monoclinic Ga₂O₃ by HSE06@PBE → computed direct band gap 4.100 eV [observed: smallest direct gap 4.9 eV (β, ARPES)]
Li₃AuS₂ [Ibam, no. 72] by HSE06@PBE → computed direct band gap 2.601 eV
beta-cristobalite SiO2 [I-42d] by HSEsol → computed direct band gap 7.627 eV [observed: SiO2 (P42/mnm): optical gap 8.75 eV (single crystal, 290 K, optical absorption threshold)]
(100)-oriented Ag₄TiS₄ surface [I4̄2m, no. 121], 11.8 Å thick film by HSE03 → computed direct band gap 1.580 eV
ZrSiC₂ [P6₃mc, no. 186] by PBE0@PBE → computed direct band gap 2.282 eV
orthorhombic Sb2Se3 [Pnma] by PBE0@PBE → computed direct band gap 1.890 eV [observed: smallest direct gap 1.17 eV (orthorhombic, 298 K)]
Sb4Se3Te3 [Pm] by DFT (LDA) → computed direct band gap 0.425 eV
In₃PAs₂ [P3m1, no. 156] by DFT (r2SCAN) → computed direct band gap 0.408 eV [observed: In3PAs2 (alloy, F-43m): band gap 0.7 eV (0 K, transmission edge and photoluminescence)]
MgLiP [P6̄2m, no. 189] by HSE06@PBE → computed direct band gap 1.292 eV
(101̄0)-oriented β-CuCl surface, 6.6 Å thick film by BLYP → computed direct band gap 1.231 eV [observed: bulk CuCl (sphalerite, F-43m): band gap 3.4 eV (4.2 K, direct)]
Sn₃Se₅S [R3, no. 146], sheet, 2 monolayers by HSE06@PBE → computed direct band gap 1.525 eV [observed: bulk Sn3Se5S (alloy, P-3m1): optical gap 1.41 eV (300 K, piezoreflectance)]
(110)-oriented chalcopyrite AgGaTe₂ surface, 11.1 Å thick film by r²SCAN+D3(BJ) → computed direct band gap 1.632 eV [observed: bulk AgGaTe2 (chalcopyrite, I-42d): band gap 1.32 eV (300 K)]
(101)-oriented tetragonal GeO₂ surface, 4.8 Å thick film by HSE06@PBE → computed direct band gap 5.278 eV [observed: bulk GeO2 (rutile, P42/mnm): optical gap 5.35 eV (direct-allowed transition)]
(110)-oriented Rb₄HCl₃ surface [P4/mmm, no. 123], 16.1 Å thick film by HSE06@PBE → computed direct band gap 4.047 eV
(101̄0)-oriented wurtzite MgTe surface [P6₃mc, no. 186], 12.0 Å thick film by HSE06@PBE → computed direct band gap 3.187 eV [observed: bulk MgTe (β, wurtzite, P63mc): band gap 3.49 eV (direct)]
(010)-oriented Na₃In₂CoO₆ surface [C2/m, no. 12], 9.4 Å thick film by hybrid DFT (HSE06) → computed direct band gap 2.924 eV
(112̄0)-oriented GaAlN₂ surface [P3m1, no. 156], 6.3 Å thick film by DFT-PBEsol → computed direct band gap 2.246 eV
(100)-oriented YAgTe₂ surface [P4̄2₁m, no. 113], 3.5 Å thick film by HSE06@PBE → computed direct band gap 1.957 eV
Ga2AlP3 [I-4m2], (100) surface, 5.8 Å film by DFT (r2SCAN) → computed direct band gap 0.906 eV
(100)-oriented TiSiO₄ surface [Cmmm, no. 65], 9.4 Å thick film by HSEsol → computed direct band gap 2.101 eV
ZrTiSn₂S₈ [P2, no. 3], sheet, 1L nanosheet by DFT (LDA) → computed direct band gap 0.888 eV
WMoSTe₃ [Cm, no. 8], sheet, 2 monolayers by HSE06@PBE → computed direct band gap 1.337 eV
HfZrO₄ [P2₁, no. 4] by HSE06@PBE → computed direct band gap 6.248 eV
(112̄0)-oriented hexagonal Li₃P surface [P6₃/mmc, no. 194], 4.2 Å thick film by HSE06@PBE → computed direct band gap 1.428 eV
ScAlN₂, (110) film, roughly 8 Å in thickness, a {100} face of the cubic parent, outermost scandium substituted with lutetium by DFT-PBE → computed direct band gap 0.664 eV
InAs, (110) film, thickness ≈ 9 Å, N substituted for the outermost As by WC → computed direct band gap 0.219 eV
wurtzite ZnSe [P63mc], (10-10) surface, 14.0 Å film by DFT-PBE → computed direct band gap 1.546 eV [observed: bulk ZnSe (wurtzite, P63mc): band gap 2.8 eV (0 K, direct)]
SiGe5 [I-4m2] by DFT (LDA) → computed direct band gap 0.513 eV
(010)-oriented CdHg₂Zn₂Te₅ surface [Cm, no. 8], 4.4 Å thick film by HSE06@PBE → computed direct band gap 2.553 eV
epsilon-GaTe [P6̄m2, no. 187] by PBEsol+D3 → computed direct band gap 0.355 eV [observed: GaTe (P63/mmc): smallest direct gap 1.45 eV (film, optical transmission)]
ZnGeN2 [R3m], (11-20) surface, 9.7 Å film by DFT-PBE → computed direct band gap 0.282 eV [observed: bulk ZnGeN2 (Pna21): band gap 3.4 eV (direct)]
(112̄0)-oriented alpha-LiAlO₂ surface, 7.1 Å thick film by DFT-PBEsol → computed direct band gap 3.255 eV